crystal  space group  case  observed  functional  remark  result
tetragonal MgZr2In  P4/mmm  -  -  HSE06  -  mean density of states in a window of roughly ±0.4 eV centred on E_F 0.672 states/eV per atom
cubic Zr4C  Pm-3m  -  -  vdW-DF-cx  -  calculated band-gap energy 0.00 eV
WCo4Pt  F-43m  -  -  r2SCAN  -  mean density of states in a window of roughly ±0.4 eV centred on E_F 1.050 states/eV per atom; spin polarization P close to the Fermi level -55.06 %; largest local spin magnetic moment μ_spin 1.829 Bohr magnetons
hexagonal Cs5KAs2  P-6m2  -  -  PET-OMat-S (machine-learned potential)  -  average volume per atom 49.0 A^3/atom
rhombohedral Sn2Pb2SSeTe2  R-3m  4/4 superlattice  -  PBEsol  -  average volume per atom 28.9 A^3/atom
rhombohedral Rb2KCu3AsP  R3m  -  -  PBEsol  -  hole eff. mass (directional harmonic avg.) 1.071 m0
MgLuAu2Zn2  P-3m1  -  -  SevenNet-l3i5 (machine-learned potential)  -  G_H 17.13 GPa; isotropic Young's modulus in the Voigt–Reuss–Hill (VRH) scheme 48.00 GPa; single-crystal elastic constant C11 142.6 GPa; single-crystal elastic constant C12 104.7 GPa; single-crystal elastic constant C13 55.82 GPa; single-crystal elastic constant C33 79.99 GPa
Ba2Au2GaSn  P21/c  2 + 2 superlattice  -  HISS  -  mean density of states in a window of roughly ±0.4 eV centred on E_F 0.484 states/eV per atom
HgBiAs  R3m  -  -  r2SCAN  doubtful: it relaxed to a cell whose proportions differ from the given one's by over 8%  mean density of states in a window of roughly ±0.4 eV centred on E_F 0.145 states/eV per atom
hexagonal Al2SbAs  P-6m2  3/3 superlattice  -  r2SCAN  -  average volume per atom 20.7 A^3/atom
Pt2B  P4/mmm  -  -  LDA  doubtful: it includes the strain energy of another functional's geometry  formation enthalpy -0.09 eV atom⁻¹
cubic ZrMnCoPb  F-43m  -  -  RPA@PBEsol  not the ground state; doubtful: it includes the strain energy of another functional's geometry  formation enthalpy -0.01 eV atom⁻¹
orthorhombic Hf3Ti3Al2  Pmm2  1/1 superlattice  -  MACE-MPA-0 (machine-learned potential)  -  G_H 52.47 GPa; isotropic Young's modulus in the Voigt–Reuss–Hill (VRH) scheme 137.3 GPa; highest Γ-point phonon frequency of the simulation cell 250.7 cm-1; Hill-averaged Poisson ratio 0.308; polycrystalline longitudinal sound velocity 4.806 km/s; polycrystalline shear wave velocity 2.530 km/s
Ba3STeSe  P2/c  2 + 2 superlattice  -  HSE06  -  average distance between Se and its 6 nearest neighbours 3.337 Å; average distance between Te and its 6 nearest neighbours 3.447 Å
hexagonal InSnCu2  P-6m2  1/1 superlattice  -  optPBE-vdW  -  mean density of states in a window of roughly ±0.4 eV centred on E_F 0.349 states/eV per atom
tetragonal ZrTiAl6  P4/nmm  2/2 superlattice  -  EAM (force field)  -  K_0 64 GPa
hexagonal Ru3Ir  P63/mmc  -  -  PBEsol  -  average volume per atom 13.5 A^3/atom
cubic Mn2CoGa  F-43m  -  saturation moment per atom 0.505 μB (polycrystal, SQUID magnetometry at 5 K in 5 T)  PBEsol  doubtful  net magnetic moment μ 0.50 μ_B/atom
orthorhombic Zr2Ti2Ag  Cmmm  1/1 superlattice  -  HSEsol  -  calculated band-gap energy 0.00 eV
orthorhombic Co8NiPd  Pmmm  1/1 superlattice  -  EAM (force field)  -  G_H 59.43 GPa; isotropic Young's modulus in the Voigt–Reuss–Hill (VRH) scheme 160.2 GPa; Hill-averaged Poisson ratio 0.348; polycrystalline longitudinal sound velocity 5.281 km/s; polycrystalline shear wave velocity 2.552 km/s; θ_D from elastic constants 377.4 K
tetragonal Al2S2Te  I41md  -  -  PBEsol  -  threshold energy for strong absorption (10 per micrometer) 2.847 eV; spectral reflectance at 589 nm 23.73 %; n(589 nm) 2.900; k (589 nm) 0.000; n(193 nm) 1.962; k (193 nm) 2.065
orthorhombic Hf2Zr2C3S  Cmm2  2/2 superlattice  -  r2SCAN  -  mean density of states in a window of roughly ±0.4 eV centred on E_F 0.235 states/eV per atom
tetragonal Ru2Co2Cu2AlGa  P4mm  2/2 superlattice  -  r2SCAN  -  calculated band-gap energy 0.00 eV
AlAg  P-3m1  4 + 4 superlattice  AlAg (R-3m): volume 17.18 Å³/atom (diffraction)  r2SCAN  -  average volume per atom 16.6 A^3/atom
rock salt ZrC  Fm-3m  -  density 6.7 g/cm³ (theoretical density), a = 4.696 Å (cubic, 298 K)  r2SCAN  -  volumetric mass density 6.556 g cm⁻³; average nearest-neighbor distance 2.356 Å; lattice parameter along the a axis 4.711 Å; average distance between Zr and its 6 nearest neighbours 2.356 Å
epsilon-TiO  -  -  TiO (Fm-3m): volume 9.89 Å³/atom (diffraction)  r2SCAN  -  average volume per atom 10.3 A^3/atom
trigonal InGaP2  P3m1  3/3 superlattice  -  HSE06  -  average volume per atom 23.0 A^3/atom
Co2AlGaGe2  P21/c  2 + 2 superlattice  -  r2SCAN  -  mean density of states in a window of roughly ±0.4 eV centred on E_F 0.525 states/eV per atom
TiVB2  Pmc21  1 + 1 superlattice  -  MACE-MPA-0 (machine-learned potential)  -  K_0 243 GPa
Sc4AuCu2Cd  R-3m  -  -  optPBE-vdW  -  average volume per atom 19.3 A^3/atom
tetragonal Na2SrCaSb2  P-4m2  3/3 superlattice  -  HSE06  -  volumetric mass density 3.276 g cm⁻³; average nearest-neighbor distance 3.243 Å; lattice parameter along the a axis 5.308 Å; cell parameter along the c axis 22.52 Å; average distance between Ca and its 4 nearest neighbours 3.216 Å; average distance between Sr and its 4 nearest neighbours 3.285 Å
orthorhombic Ba2CaMgPb2  Pmc21  1/1 superlattice  -  r2SCAN  -  formation enthalpy -0.70 eV atom⁻¹